{"compound": "1T-PdSe2", "system": "-2.4% uniaxial strain along [0001]", "method": "HSE06 hybrid DFT", "theoretical Eg [eV]": 0.00, "measured": "unstrained PdSe2 (layered pentagonal, Pbca): band gap 0.5 eV (optical transmission and reflection)"}
{"compound": "Cr2Br7Cl", "space_group": "Cm", "system": "on the lattice of Mo2Br7Cl", "method": "r2SCAN meta-GGA", "theoretical Eg [eV]": 0.48}
{"compound": "rhombohedral As3SeS2Cl3", "space_group": "R3", "method": "HISS", "theoretical Eg [eV]": 2.10}
{"compound": "orthorhombic Ga4Sc2Hf", "space_group": "Immm", "system": "on the lattice of HfTi2Ga4", "method": "r2SCAN meta-GGA", "theoretical Eg [eV]": 0.00}
{"compound": "triclinic C4H8N10O8", "space_group": "P-1", "system": "+3% biaxial strain in the (001) plane", "method": "DD-r²SCANH", "theoretical Eg [eV]": 5.43}
{"compound": "MgBi2O6", "space_group": "P42/mnm", "system": "+2% biaxial strain in the (001) plane, other dimensions held", "method": "HSE06 hybrid DFT", "theoretical Eg [eV]": 0.86, "measured": "unstrained MgBi2O6 (trirutile, P42/mnm): band gap 1.66 eV (powder, UV-Vis diffuse reflectance)"}
{"compound": "Ca4AgSnN2", "space_group": "Amm2", "system": "+1.2% uniaxial strain along [001]", "method": "r2SCAN meta-GGA", "theoretical Eg [eV]": 0.00}
{"compound": "U2NiZnSn2", "space_group": "P-6m2", "system": "+3% biaxial strain in the (0001) plane, other dimensions held", "method": "PBEsol+SOC", "theoretical Eg [eV]": 0.00}
{"compound": "trigonal Zn3MgS3Te", "space_group": "P3m1", "system": "+4.5% shear strain between [0001] and [1-100]", "method": "PBEsol0", "theoretical Eg [eV]": 1.91}
{"compound": "rhombohedral AsIn2AlO6", "space_group": "R3", "method": "HSE12s", "theoretical Eg [eV]": 3.41}
{"compound": "rhombohedral Pd3CoIr4Sr8", "space_group": "R3m", "method": "DFT (PBEsol)", "theoretical Eg [eV]": 0.00}
{"compound": "rhombohedral Sn5S2SeTe2", "space_group": "R-3m", "system": "at 2 GPa", "method": "HSE06 hybrid DFT", "theoretical Eg [eV]": 0.00}
{"compound": "monoclinic Mo8W2Nb", "space_group": "C2/m", "system": "+1.2% biaxial strain in the (001) plane", "method": "r2SCAN meta-GGA", "theoretical Eg [eV]": 0.00}
{"compound": "orthorhombic MoNb5", "space_group": "Cmmm", "system": "at 16 GPa", "method": "TASK", "theoretical Eg [eV]": 0.00}
{"compound": "C49 ZrSi2", "method": "HSE06 hybrid DFT", "theoretical Eg [eV]": 0.00, "measured": "band gap 0 eV (metallic, no gap)"}
{"compound": "hexagonal CuSn6Te2", "space_group": "P-62m", "method": "r2SCAN meta-GGA", "theoretical Eg [eV]": 0.00}
{"compound": "trigonal Ge5SSe5Te4", "space_group": "P3m1", "method": "r²SCAN+D3(BJ)", "theoretical Eg [eV]": 0.00}
{"compound": "orthorhombic CuLi7", "space_group": "Cmmm", "system": "on the lattice of Ag7Cu", "method": "HSE06 hybrid DFT", "theoretical Eg [eV]": 0.00}
{"compound": "As2S3", "space_group": "P-1", "system": "+1% biaxial strain in the (001) plane", "method": "GLLB-SC", "theoretical Eg [eV]": 3.20, "measured": "unstrained As2S3 (amorphous): optical gap 2.4 eV (optical absorption and photoconductivity)"}
{"compound": "NiSb4Te7", "space_group": "P-3m1", "system": "at 2 GPa", "method": "PBEsol+DMFT", "theoretical Eg [eV]": 0.00}
{"compound": "Sn3S4Se2", "system": "two-dimensional crystal", "method": "HSE06@PBE", "theoretical Eg [eV]": 1.72}
{"compound": "tetragonal SnCaO3", "space_group": "P4/mbm", "method": "WC", "theoretical Eg [eV]": 1.91, "measured": "SnCaO3 (Pnma): optical gap 4.44 eV (at an unstated temperature)"}
{"compound": "tetragonal SnHfCa3O7", "space_group": "I4mm", "method": "evGW0@r²SCAN", "theoretical Eg [eV]": 5.12}
{"compound": "Ta3CrW2C3", "space_group": "P3m1", "method": "HSE06 hybrid DFT", "theoretical Eg [eV]": 0.00}
{"compound": "rhombohedral Sc4ZnAs4S", "space_group": "R3m", "method": "r2SCAN meta-GGA", "theoretical Eg [eV]": 1.56}
{"compound": "trigonal Bi2SrO6", "space_group": "P-31m", "system": "at 5 GPa", "method": "HSE06 hybrid DFT", "theoretical Eg [eV]": 3.02, "measured": "Bi2SrO6 (P-31m) at ambient pressure: optical gap 1.93 eV (diffuse reflectance)"}
{"compound": "monoclinic C22I14", "space_group": "C2/m", "method": "HSE06+D3", "theoretical Eg [eV]": 2.09}
{"compound": "Fe6AlSi", "space_group": "P4/mmm", "method": "HSE06 hybrid DFT", "remark": "doubtful: it relaxed to a cell whose proportions differ from the given one's by over 8%", "theoretical Eg [eV]": 0.00}
{"compound": "AlCo3", "space_group": "Pm-3m", "method": "SCAN", "theoretical Eg [eV]": 0.00}
{"compound": "A15 Cr3Pt", "space_group": "Pm-3n", "system": "+2.25% biaxial strain in the (111) plane, other dimensions held", "method": "r2SCAN meta-GGA", "theoretical Eg [eV]": 0.00}
{"compound": "MoP2", "space_group": "C2/m", "system": "+1.2% uniaxial strain along [001]", "method": "HSE06 hybrid DFT", "theoretical Eg [eV]": 0.00, "measured": "unstrained MoP2 (orthorhombic Cmc21): band gap 0 eV (metallic, no gap)"}
{"compound": "tetragonal ZnPbS2", "space_group": "I-42d", "method": "DFT (PBEsol)", "theoretical Eg [eV]": 1.12}